r2SCAN meta-GGA predicts that a (112̄0) slab of BaCu₂Se₂ in P3̄m1 (slab thickness = 6.3 Å) has an ionization energy of 3.36 eV.

HISS+SOC gives a (010) slab of CdClO₂Sb in P2₁/m (slab thickness = 6.0 Å) an ionization energy of 6.81 eV.

SOGGA gives a (010) slab of Bi₂CaO₄ in Fdd2 (slab thickness = 8.9 Å) an ionization energy of 4.83 eV.

HSE06 hybrid DFT predicts that a (010) slab of PbSe₆Sn₅ in C2/m (slab thickness = 12.7 Å) has an ionization energy of 4.92 eV.

HSE06 hybrid DFT gives a (100) slab of BiSb₃Se₆ in P2₁/m (slab thickness = 11.4 Å) an ionization energy of 5.46 eV.

r²SCAN+D3(BJ) predicts that a sheet of InGa3Se4 in P2/m (2 layers) has an ionization energy of 5.72 eV.

HSE06 hybrid DFT gives a (112̄0) slab of AlAs₃GaIn in P3m1 (slab thickness = 8.2 Å) an ionization energy of 5.53 eV.

TASK predicts that a two-dimensional structure of SiP (silicon phosphide) has an ionization energy of 6.04 eV.

DFT-LDA gives a (110) slab of ordered Ga₀.₅Al₀.₅Bi in I4̄2d (slab thickness = 4.5 Å) an ionization energy of 4.56 eV.

r2SCAN meta-GGA gives a (100) film of Cd2HgTe3 (about 14 Å thick ({11-20} on the underlying hexagonal axes), with Se for the outermost Te) an ionization energy of 5.55 eV.

r2SCAN meta-GGA gives the (010) surface of Cu2HgGeSSe3 in Cm (16.1 Å film) an ionization energy of 5.43 eV.

HSEsol gives a (110) slab of ordered InAs₀.₅Sb₀.₅ in Pmc2₁ (slab thickness = 3.9 Å) an ionization energy of 5.38 eV.

MS1 gives a (010) slab of O₃SnTi in P2₁/m (slab thickness = 5.6 Å) an ionization energy of 5.54 eV.

DFT-LDA predicts that a (010) slab of BrHORb₂ in P2₁/m (slab thickness = 4.4 Å) has an ionization energy of 5.01 eV.

r²SCAN+rVV10 gives a (112̄0) slab of CoCuS₂ in R3̄m (slab thickness = 11.6 Å) an ionization energy of 5.64 eV.

HSE06 hybrid DFT predicts that the (100) surface of Cd4HgSe5 in I-4m2 (6.5 Å film) has an ionization energy of 6.02 eV.

HSE06 hybrid DFT predicts that a (112̄0) slab of hematite (iron sesquioxide) (slab thickness = 4.7 Å) has an ionization energy of 6.20 eV. Experimentally, Fe2O3 (hematite (alpha, corundum type), R-3c) has an ionisation energy of 6.6 eV (film, photoelectron spectroscopy).

r2SCAN meta-GGA predicts that the (100) surface of Al3P2Sb in Imm2 (12.1 Å film) has an ionization energy of 5.64 eV.

rVV10 predicts that a two-dimensional structure of Br₂S₂Zr in P1̄ (layer count 2) has an ionization energy of 6.21 eV.

r2SCAN meta-GGA gives a (100) slab of InN₆Sc₂Y₃ in C2/m (slab thickness = 15.0 Å) an ionization energy of 3.21 eV.

GGA-PBEsol predicts that the (100) surface of BeZn3Se4 in I-42m (8.3 Å film) has an ionization energy of 5.90 eV.

WC gives a (010) slab of Al₄CO₄ (aluminum tetraoxycarbide) in Cmc2₁ (slab thickness = 8.6 Å) an ionization energy of 5.52 eV.

HSEsol gives a (100) slab of Cl₅CsPb₂ in Immm (slab thickness = 4.3 Å) an ionization energy of 6.90 eV.

rVV10 predicts that a two-dimensional structure of InSSb₃Te₅ in Cm (layer count 2) (remark: doubtful) has an ionization energy of 5.27 eV.